Computed values

cubic Fe (Fm3̄m), pressure: 5 GPa | DFT (r2SCAN) (remark: doubtful) | elastic tensor component C44 282.9 GPa | ν (Hill average) 0.259 | longitudinal wave speed cL in a polycrystal 7.932 km s⁻¹ | vt (polycrystal) 4.523 km s⁻¹ | θD from elastic constants 699.9 K [observed: Fe (Im-3m) at ambient pressure: Poisson's ratio = 0.28 (welded), longitudinal speed of sound = 5950 m/s (293 K), transverse speed of sound = 3224 m/s (293 K, soft iron); Fe (α, Im-3m) at ambient pressure: Debye temperature = 467 K (bulk)]
Zr4BN3 (Pm-3m) | PET-OMAD-S (machine-learned potential) | longitudinal wave speed cL in a polycrystal 7.586 km s⁻¹ | vt (polycrystal) 4.491 km s⁻¹ | θD from elastic constants 641.3 K
tetragonal V₂LaSi₂C (P4/mmm), at the lattice parameters of LaMo₂Si₂C | DFT (r2SCAN) | bulk resistivity at room temperature 63.5 μΩ-cm
cubic AlCu₂Ti (Fm3̄m), (110) in-plane biaxial strain of +1% | DFT-PBEsol | average DOS within approximately ±0.2 eV of the Fermi level 0.429 states/eV per atom | Fermi velocity averaged over the Fermi surface 4.917 10⁵ m/s | strain energy 2.350 meV atom⁻¹ | avg. in-plane stress (+ = tension) 2.807 GPa
orthorhombic GaAu₂Pd (Fmmm) | PET-OMat-S (machine-learned potential) | formation enthalpy -0.29 eV atom⁻¹
tetragonal Nb₂ScYGe₂ (P4mm) | DFT-PBEsol | ρλ product along [001] 10.44 10⁻¹⁶ Ω m²
L10 FePt (P4/mmm), at 3 GPa | hybrid DFT (HSE06) | average DOS within approximately ±0.2 eV of the Fermi level 0.408 states/eV per atom | spin polarization around the Fermi energy -47.87 % | highest spin magnetic moment among all atomic sites 3.482 μB [observed: FePt (P4/mmm): ordered moment = 2.8 μB (for Fe, by neutron diffraction, on a bulk sample)]
Nb2V2GeSi (P4mm) | hybrid DFT (HSE06) | volume 14.8 Å^3/atom
VMn3Sn2C2 (P3m1) | DFT (r2SCAN) | calculated electronic band gap 0.00 eV
tetragonal ZnHf₄P (I422) | hybrid DFT (HSE06) | calculated electronic band gap 0.00 eV
tetragonal BaSrSi (P4₂/mmc) | SevenNet-0 (machine-learned potential) | minimum optical phonon frequency ω_min at the Γ point (imaginary modes negative) 23.37 cm^-1
orthorhombic Ca₂BaNa₃P₂Sb (Amm2) | AM05 | harmonic mean of the directional hole effective masses 0.388 mₑ | energy of mixing ΔE_mix (reference states: Na₃Ba₃P₂Sb and Na₃Ca₃P₂Sb, both in space group P6̄2m) 10.28 meV atom⁻¹
HfNbRu2N4 (P3m1) | DFT-PBEsol | calculated electronic band gap 0.00 eV
tetragonal Pt₂NbMn (P4/mmm) | DFT-PBEsol | B0 244 GPa
monoclinic BiSn₆Au₃Sb₂ (C2/m), [001] axis strained uniaxially by +1.5% | DFT (r2SCAN) | average DOS within approximately ±0.4 eV of the Fermi level 0.442 states/eV per atom
cubic InNi₄Sc (F4̄3m) | DFT (r2SCAN) | bulk resistivity at room temperature 23.6 μΩ-cm
monoclinic BiRbCl₃F (Cm) | DFT (r2SCAN) (remark: doubtful) | harmonic mean of the directional hole effective masses 2.370 mₑ
monoclinic Nb₅Hf (C2/m) | DFT-PBEsol | minimum optical phonon frequency ω_min at the Γ point (imaginary modes negative) 95.31 cm^-1
monoclinic Nb₃Ta₃As₃SbP₂ (C2) | PET-OMat-S (machine-learned potential) | formation enthalpy -0.56 eV atom⁻¹
monoclinic WP₂, applied [100]–[010] shear of +3.6% | DFT (LDA) | average DOS within approximately ±0.2 eV of the Fermi level 0.287 states/eV per atom
tetragonal CuRu₂Nb (P4/mmm) | hybrid DFT (HSE06) | elastic tensor component C13 235.8 GPa | elastic tensor component C33 325.0 GPa | elastic tensor component C44 169.6 GPa | ν (Hill average) 0.312 | longitudinal wave speed cL in a polycrystal 6.138 km s⁻¹ | vt (polycrystal) 3.206 km s⁻¹
rock-salt ZnS (Fm3̄m) | optB88-vdW (remark: without LO-TO splitting) | ω_max(Γ) 54 cm^-1 [observed: ZnS (F-43m): highest zone-centre phonon = 277 cm⁻¹ (Raman scattering at room temperature)]
LaLuO3 (Pnma), +2% biaxial strain in the (001) plane, other dimensions held | DFT (r2SCAN) | minimum optical phonon frequency ω_min at the Γ point (imaginary modes negative) 73.21 cm^-1 | average high-frequency dielectric constant 4.318 | orientationally averaged refractive index in the long-wavelength limit 2.078
LuInSe2 (R3m) | PET-MAD-S 1.6 (machine-learned potential) (remark: without LO-TO splitting) | ω_max(Γ) 166 cm^-1